## orthorhombic AuIn [Pnma]
HSE06 results
calculated E_gap: 0.0 eV
measured: AuIn (phase not stated): band gap = 0 eV (a metal, no gap)

## orthorhombic PtRhCuAl₃ [Pmm2], keeping the PtAgCuAl₃ lattice
HISS results
calculated E_gap: 0.0 eV

## tetragonal Au₄O₃ [I4₁/amd]
BEEF-vdW results
calculated E_gap: 0.0 eV

## rhombohedral Sr₂TlIO₆ [R3]
PBEsol results
calculated E_gap: 2.1 eV

## monoclinic Rb₂Zn₂OSe₂ [C2/m], uniaxially strained by -2% along [100]
HSE06 results
calculated E_gap: 3.1 eV

## hexagonal Zr₂AgAuZn₂ [P6̄m2], at 2.5 gigapascals
HSE06 results
calculated E_gap: 0.0 eV

## rhombohedral CdGaF₆ [R3̄]
HSE06 results
calculated E_gap: 0.0 eV

## rhombohedral SrSnSe₂ [R3̄m]
GLLB-SC results
calculated E_gap: 2.0 eV

## orthorhombic ordered Mg₀.₅Zn₀.₅O [Cmmm], +1% isotropic strain within the (001) plane
HSE06 results
calculated E_gap: 3.7 eV
measured: Mg0.5Zn0.5O (alloy, P63mc): band gap = 4.5 eV (film)

## triclinic TlTeH [P1̄], +1.6% isotropic strain within the (100) plane
B3LYP results
remark: doubtful: the step to a band edge, which was taken from another method's bands, may not hold here
calculated E_gap: 0.7 eV

## cubic trisodium antimonide, +1.5% isotropic strain within the (001) plane
HSE06 results
calculated E_gap: 1.1 eV
measured: Na3Sb (hexagonal, P63/mmc): band gap = 1.1 eV (n-type photocathode)

## scheelite-type ScVO4 [I41/a]
HSE03 results
calculated E_gap: 3.6 eV
measured: ScVO4 (I41/amd): optical gap = 3.49 eV (77 K, lowest band of the luminescence excitation spectrum)

## KAlSbH [R3m]
r2SCAN results
calculated E_gap: 2.1 eV

## monoclinic Mg₅HgO₆ [P2/m]
mTASK results
calculated E_gap: 2.6 eV

## Cs2MgC2O6 [R-3m]
HSE06 results
calculated E_gap: 4.8 eV

## orthorhombic Y₂RuP [Amm2]
HSEsol results
calculated E_gap: 0.0 eV